DFT results

Task: estimate the PBEsol result for cubic Mg3ZnN (magnesium zinc nitride) [Pm-3m].
Answer: V/N 15.4 Å³ per atom

Q: What does PBEsol give for the tetragonal Ni-Au-Zn compound NiAu2Zn (110) surface [P4mm] (film thickness 6.0 Å)?
A: The E_surf is 1.38 J/m2.

Task: estimate the BLYP result for a neutral iridium antisite on the scandium site (Ir(Sc)) in orthorhombic Sc2IrBiO8 (scandium iridium bismuth oxide) [Cmmm] (supercell size: 24 atoms) (remark: not the ground state; doubtful).
Answer: net spin magnetic moment per cell 0.157 Bohr magnetons and maximum spin magnetic moment on a single atom 0.130 Bohr magnetons

Experimentally, PdSO4 (C2/c) has a = 7.84, b = 5.18, c = 7.91 Å (on the paper's own axes).
Task: estimate the PBEsol result for monoclinic palladium sulfate [C2/c].
Answer: cell length a 7.286 Å, lattice parameter b 6.414 Å and c lattice constant 7.585 Å

Task: estimate the HSE12s result for the trigonal HfZrCSb (11-20) surface [P-3m1] (film thickness 6.8 Å).
Answer: DOS near EF (about ±0.2 eV) 0.365 states/eV per atom

Q: What does PBEsol give for molybdenum-site tungsten (W(Mo)) (site 1 of 2) in monoclinic Ta4NbMo2C7 (tantalum niobium molybdenum carbide) [Cm] (1/6 substitution)?
A: The DOS near EF (about ±0.4 eV) is 0.384 states/eV per atom.

Task: estimate the r2SCAN+D3(BJ)-ATM result for a neutral vacant zirconium site (Va(Zr)) in tetragonal zirconium oxysulfide (supercell size: 24 atoms) (remark: doubtful: the moment doesn't fit the electron count, so bands are partly filled on this k-mesh).
Answer: calculated max. energy gap near EF 1.717 eV and calculated energy gap between occupied and unoccupied states 0.000 eV

Task: estimate the PBEsol result for the hexagonal beryllium nitride (10-10) surface [P63/mmc] (film thickness 9.8 Å).
Answer: E_surf 1.88 J/m2

Task: estimate the SOGGA11 result for iodine-site bromine (Br(I)) in hexagonal Rb3OI [P63/mmc] (1/6 substitution).
Answer: calculated max. energy gap near EF 0.746 eV and calculated energy gap between occupied and unoccupied states 0.746 eV

Q: What does r2SCAN+rVV10 give for monoclinic Ge9Si5 [Cm]?
A: The calculated max. energy gap near EF is 0.669 eV and the calculated energy gap between occupied and unoccupied states is 0.669 eV.

Task: estimate the r2SCAN result for Sr2Pt4NiSi3 [P-4m2].
Answer: cell length a 4.292 Å and c lattice constant 9.853 Å

Task: estimate the HSE06 result for monoclinic Ba2AgB2S6 [C2/m] (remark: doubtful: it includes the strain energy of another functional's geometry).
Answer: ΔEf -1.10 eV/atom

Task: estimate the r2SCAN+D3(BJ)-ATM+SOC result for rhombohedral ordered Mg0.25Zn0.75Se0.75Te0.25 [R3m].
Answer: hole effective mass (harmonic mean over directions) 0.275 m0

Task: estimate the r2SCAN result for a neutral As-on-Co antisite in Sc5Co2As [Fmmm] (32-atom cell, from the pure elements).
Answer: formation energy -2.93 eV

Task: estimate the r2SCAN result for the monoclinic Zr-Rh-Ni compound Zr2RhNi6 (001) surface [C2/m] (film thickness 6.0 Å).
Answer: work function Φ 4.88 eV

Q: What does optB86b-vdW give for tetragonal ordered Sc0.5Al0.5N [P-4m2]?
A: The bulk modulus is 166 GPa.

Task: estimate the r2SCAN result for the cubic V-Mo-Mn compound V2MoMn (110) surface [Fm-3m] (film thickness 8.3 Å).
Answer: calculated bandgap energy 0.00 eV

Task: estimate the PBEsol result for VMo2CrN4 [P-6m2].
Answer: ΔEf -0.80 eV/atom

Q: What does HSE06 give for monoclinic W-Mo compound W4Mo3 [C2/m]?
A: The calculated bandgap energy is 0.00 eV.

Q: What does TASK give for vanadium-site chromium (Cr(V)) in monoclinic calcium metavanadate [C2/m] (25% Cr substitution)?
A: The net spin magnetic moment per cell is 1 Bohr magnetons and the maximum spin magnetic moment on a single atom is 1.153 Bohr magnetons.

In the lab, UPtIn (P-62m) shows a saturation moment per atom of 0.0833 μB (Fe2P type, polycrystal, 4.2 K, spontaneous moment).
Q: What does optB88-vdW give for hexagonal U-Pt-In compound UPtIn [P-62m]?
A: The magnetization M is 0.72 μB/atom.

Q: What does PBEsol give for Hf substituting for Nb (14-fold site) in Nb4W2Mo3 [P-3m1] (1 in 16)?
A: The substitution energy E_sub is 0.24 eV.

Task: estimate the LDA result for tellurium-site chlorine (Cl(Te)) (3-fold site) in rhombohedral SnSb2Te4 [R-3m] (1/16 substitution) (remark: doubtful: it includes the strain energy of another functional's geometry).
Answer: substitution energy E_sub -0.42 eV

Q: What does HSE06 give for Ga substituting for Al (site 2 of 3) in CoAl5 [P-3m1] (1 in 20) (remark: doubtful: the run may have ended in a false, metastable or unconverged electronic or spin state)?
A: The spin polarisation of the electronic states near the Fermi level is -10.72 %, the net spin magnetic moment per cell is 4.555 Bohr magnetons and the maximum spin magnetic moment on a single atom is 1.438 Bohr magnetons.